DFT results

crystal & space group & system & functional & remark & maximum zone-center phonon frequency (no LO-TO splitting) [cm-1] & measured \\
\hline
TiPdCuGa & F-43m & - & DFT (r2SCAN) & without LO-TO splitting & 230 & - \\
NaInTiF6 & P312, No. 149 & - & hybrid DFT (HSE06) & without LO-TO splitting & 596 & - \\
full-Heusler MnCo2Sn & - & sheared by +2.25% between the [110] and [001] axes & PET-OMat-S (machine-learned potential) & without LO-TO splitting & 251 & - \\
Sn4STe3 & C2/m, No. 12 & - & DFT-PBEsol & without LO-TO splitting & 152 & - \\
KLi2F3 & Immm, No. 71 & - & PET-MAD-S 1.6 (machine-learned potential) & without LO-TO splitting & 488 & - \\
RuRh2Ga3 & P4/mmm, No. 123 & - & DFT-PBEsol & without LO-TO splitting & 257 & - \\
Sr2CoAuP & P4/mmm, No. 123 & - & hybrid DFT (HSE06) & without LO-TO splitting & 606 & - \\
ZrNi2Si2 & I4/mmm, No. 139 & - & hybrid DFT (HSE06) & without LO-TO splitting & 494 & - \\
Mg2CuSn & F-43m, No. 216 & - & DFT-PBEsol & without LO-TO splitting & 253 & - \\
Ba2SrZn & P4/mmm, No. 123 & - & DFT-PBEsol & without LO-TO splitting & 104 & - \\
FeGa & Cmcm, No. 63 & - & DFT (r2SCAN) & not the ground state; without LO-TO splitting & 280 & - \\
4H-SiC & - & pressure: 2.5 GPa & PET-OMAD-S (machine-learned potential) & without LO-TO splitting & 911 & SiC (3-layer polytype, F-43m) at ambient pressure: highest zone-centre phonon = 795 cm⁻¹ (Raman) \\
TiPtRu2 & P4/mmm, No. 123 & - & PET-OMat-S (machine-learned potential) & without LO-TO splitting & 214 & - \\
Nb5Au & P4/mmm, No. 123 & - & hybrid DFT (HSE06) & without LO-TO splitting & 228 & - \\
CaMgHf2O6 & Imm2, No. 44 & - & DFT (r2SCAN) & without LO-TO splitting & 808 & - \\
Au3AsTe4 & I-42m & +2.25% biaxial strain in the (001) plane, other dimensions held & DFT (r2SCAN) & without LO-TO splitting & 156 & - \\
TlInCd2F4Cl2 & I4mm & - & DFT-PBEsol & without LO-TO splitting & 404 & - \\
Hg4S3Se & I4/mmm & - & DFT (r2SCAN) & without LO-TO splitting & 238 & - \\
MgCd5S3Se3 & P3m1, No. 156 & - & PET-MAD-S 1.6+D3(BJ) (machine-learned potential) & without LO-TO splitting & 332 & - \\
Zr3S4Te2 & P-3m1 & at 6 GPa & DFT (LDA) & without LO-TO splitting & 361 & - \\
Y2ZrP3 & I4/mmm, No. 139 & (001) plane strained biaxially by +0.5% & hybrid DFT (HSE06) & without LO-TO splitting & 342 & - \\
KMg4Bi3 & R-3m & - & PBEsol+D3 & without LO-TO splitting & 280 & - \\
PbAl2Si2O8 & P-3, No. 147 & - & DFT-PBEsol & without LO-TO splitting & 1144 & - \\
Cu4TiTe4 & I-42m & - & DFT-PBEsol & without LO-TO splitting & 282 & - \\